* Sr3Pd7Si2 (C2/m), As substituting for Si, 1 in 6: HSE06 (remark: doubtful: it includes the strain energy of another functional's geometry) substitution energy 0.48 eV
* trigonal AlCoFe (P3m1, No. 156), point defect V_Co^0 (14-fold site), 36-atom cell, from the pure elements: HSE06 (remark: doubtful: it includes the strain energy of another functional's geometry) energy of formation 1.05 eV
* orthorhombic Rh3Ir(110) surface (Pmmm, No. 47), 10.9 Å film: WC (remark: doubtful) electronic density of states near the Fermi level (within about 0.2 eV) 1.377 states/eV per atom
* rutile-type IrO2, vanadium substitutional on Ir, 1 in 8: HSE06 (remark: doubtful: the run may have ended in a false, metastable or unconverged electronic or spin state) cell spin magnetic moment 0.048 μ_B
* ordered Sb2S0.5Te2.5, sheet: r2SCAN calculated widest gap in the density of states around EF 0.710 eV, calculated highest occupied to lowest unoccupied eigenvalue gap 0.710 eV
* tetragonal Hf3Si2 (P4/mbm, No. 127), point defect Nb_Si, 1 in 12: r2SCAN lattice parameter a 7.082 Å, c-axis length 3.635 Å, mean dopant-site bond length (CN = 9) 2.813 Å, ΔV/V (per-atom volumes) 1.635 %
* hexagonal Bi5HfLa3 (P6_3/mcm, No. 193): r2SCAN lattice parameter a 9.864 Å, c-axis length 6.570 Å [experimental value: a = 9.751, c = 6.509 Å (293 K, diffraction)]
* trigonal Mo2WO8 (P-3m1, No. 164), sheet, 1 layer: r2SCAN workfunction 5.91 eV
* YbH2O2Cl (P21/m), (010) surface, 7.0 Å film: rev-vdW-DF2 (remark: 4f levels left out) CBM depth below vacuum 3.05 eV
* BaCaGe (Pnma): PBEsol V/N 32.1 Å^3/atom
* orthorhombic Pd5NiSi3 (Amm2, No. 38): r2SCAN formation enthalpy -0.61 eV per atom
* monoclinic Pd3La2Ge5 (C2/c, No. 15), point defect Ge_Pd^0 (5-fold site), 40-atom cell: PBEsol electronic density of states near the Fermi level (within about 0.4 eV) 0.340 states/eV per atom
* MnFe3Ni8 (F222), Pt substituting for Fe (next to 12 Ni), 1 in 9: r2SCAN+rVV10 (remark: doubtful: it includes the strain energy of another functional's geometry) substitution energy 0.03 eV
* rhombohedral BiIn5 (R32, No. 155): PBEsol (remark: without LO-TO splitting) highest optical phonon frequency at Γ 100 cm-1
* fluorite-type PtSn2 (Fm-3m), Co substituting for Pt, 1 in 8: vdW-DF3-opt1 (remark: doubtful) electronic density of states near the Fermi level (within about 0.4 eV) 0.353 states/eV per atom
* tetragonal InZn2AgTe4 (I-42m, No. 121), point defect Au_Zn, 1 in 8: r2SCAN lattice parameter a 6.314 Å, c-axis length 12.57 Å, mean dopant-site bond length (CN = 4) 2.727 Å, ΔV/V (per-atom volumes) 0.158 %